First-principles data

When orthorhombic disilicon dinitride oxide (Cmc21, orthorhombic) is calculated with r2SCAN+D4, the G_iso is 102 GPa, the isotropic Young's modulus is 241 GPa, the ν (polycrystalline) is 0.188, the C11 is 315 GPa, the C12 is 70.0 GPa and the C13 is 46.6 GPa. In the lab, Si2ON2 (Cmc21) shows a shear modulus of 92 GPa (ceramic, hot-pressed), a Young's modulus of 216.5 GPa (polycrystal, 100% dense, ultrasonic pulse-echo overlap and resonance) and a Poisson's ratio of 0.2 (ceramic, extrapolated to zero porosity, MgO additive, ultrasonic phase comparison).
We ran HSE06 hybrid DFT on brunogeierite (iron(II) orthogermanate) and found that its cell volume per atom is 10.7 Å^3/atom. In experiments on it, the volume is 10.63 Å³/atom (diffraction).
We ran revTPSS on Sr2Co2O5 (Ima2) and found that its formation enthalpy is -1.81 eV atom⁻¹.
When beta-K3AlF6 (I4/m) is calculated with rVV10, the lattice parameter a is 13.305 Å and the c is 8.618 Å.
We ran DFT-LDA on monoclinic LaVI5O16 (P21/c, monoclinic) and found that its cell volume per atom is 14.1 Å^3/atom. In experiments on it, the volume is 15.52 Å³/atom (293 K, diffraction).
When orthorhombic Rb4Ge(P2Se6)2 (Pca21, orthorhombic) is calculated with DFT (PBE), the computed Eg is 1.47 eV. Experiment gives Rb4Ge(P2Se6)2 (orthorhombic) a band gap of 2.0 eV.
We ran LAK on orthorhombic LuNiC2 (Amm2, orthorhombic) and found that its vL is 5.83 km/s, its shear wave velocity is 3.38 km/s and its Debye temperature (ΘD) is 487 K. When LuNiC2 (monoclinic CDW superstructure, Cm) is measured, the Debye temperature is 500 K (single crystal, calorimetric, low temperature specific heat).
When zinc-blende indium monoantimonide (F-43m, cubic) is calculated with r2SCAN meta-GGA, the lattice parameter a is 6.558 Å. As measured, it has a = 6.48 Å (300 K).
When SrFe12O19 (P63/mmc) is calculated with r2SCANh, the computed smallest valence-to-conduction band separation at the same k-point is 2.55 eV. Measurements on it find a smallest direct gap of 1.7 eV.
When antifluorite diberyllium boride is calculated with r2SCAN meta-GGA, the G_iso is 120 GPa, the isotropic Young's modulus is 283 GPa, the ν (polycrystalline) is 0.181, the C11 is 271 GPa, the C12 is 86.6 GPa and the C13 is 86.6 GPa. Measurements on it find a shear modulus of 123 GPa (ceramic, ultrasonic velocity).
We ran vdW-DF3-opt2 on Nd2Zr2O7 (Fd-3m) and found that its lattice parameter a is 10.693 Å. When Nd2Zr2O7 (Fd-3m) is measured, a = 10.678 Å (pyrochlore).
When triclinic KSbSe2 (P-1, triclinic) is calculated with PBE0, the computed Eg is 2.55 eV.
When monoclinic cobalt diphosphide (P21/c, monoclinic) is calculated with DFT (PBE), the computed Eg is 0.48 eV. Measurements on it find a band gap of 0.34 eV (powder, temperature dependence of resistivity).
We ran optB88-vdW on sylvanite AgAuTe4 and found that its G_iso is 19.5 GPa, its isotropic Young's modulus is 49.2 GPa, its ν (polycrystalline) is 0.263, its C11 is 58.8 GPa, its C12 is 27.4 GPa and its C13 is 22.4 GPa.
We ran PBE+D3 on monazite-type europium orthophosphate and found that its site-resolved spin magnetic moment of Eu is 6.06 μB.
When AlB2-type manganese diboride is calculated with PBE+D3, the site-resolved spin magnetic moment of Mn is 2.13 μB. In experiments on it, the ordered moment is 2.6 μB (for Mn, by neutron diffraction).
When Y3Fe5O12 (Ia-3d) (on the r2SCAN+D4 structure) is calculated with HSE06 hybrid DFT (remark: on the structure from r²SCAN+D4, of the electrons alone, at long wavelengths), the optical index n is 2.15 and the optical birefringence is 0.000. Experiment gives Y3Fe5O12 (Ia-3d) a refractive index of 2.22 (single crystal, at 1153 nm).
We ran DFT (PBE) on B2 TmCd and found that its vL is 3.27 km/s, its shear wave velocity is 1.75 km/s and its Debye temperature (ΘD) is 194 K.
When orthorhombic La2ZrS5 (Pnma, orthorhombic) is calculated with DFT (PBE), the formation enthalpy is -2.01 eV atom⁻¹.
When B2 ZrRu (Pm-3m) is calculated with vdW-DF3-opt2, the cell volume per atom is 17.1 Å^3/atom. Experimentally, it has a volume of 17.21 Å³/atom (diffraction).
When triclinic K2Au2SnS4 (P-1, triclinic) is calculated with PBE0 (remark: it relaxed far from the starting structure), the formation enthalpy is -0.79 eV atom⁻¹.
When rock-salt chromium(III) nitride (Fm-3m, cubic) is calculated with r2SCAN0, the C33 is 661 GPa, the C44 is 196 GPa and the C66 is 196 GPa.
When A15 trimolybdenum silicide (Pm-3n, cubic) is calculated with PBE0, the cell volume per atom is 14.3 Å^3/atom. In the lab, it shows a volume of 14.61 Å³/atom (diffraction).
We ran B3LYP on rock-salt thulium(II) telluride (Fm-3m, cubic) (4f electrons treated as valence) and found that its K0 is 35 GPa. Measurements on TmTe (Fm-3m) find a bulk modulus of 38 GPa (single crystal, 300 K, from (c11+2c12)/3).